Calculations on Ca2As3PN8 (P1) with r2SCAN yield a V/N of 13.3 Å³ per atom.

Calculations on antiperovskite Mg3NSb (-0.8% biaxial strain in the (001) plane) with PBEsol yield a V/N of 16.2 Å³ per atom.

With r2SCAN, we obtain for 8H-carborundum (at 2.5 GPa) a V/N of 10.2 Å³ per atom. In experiments on SiC (8-layer polytype, P63mc) at ambient pressure, the volume is 10.34 Å³/atom (diffraction).

With LDA, we obtain for CdAg (R-3m) a V/N of 17.5 Å³ per atom. As measured, CdAg (Pm-3m) has a volume of 18.46 Å³/atom (diffraction).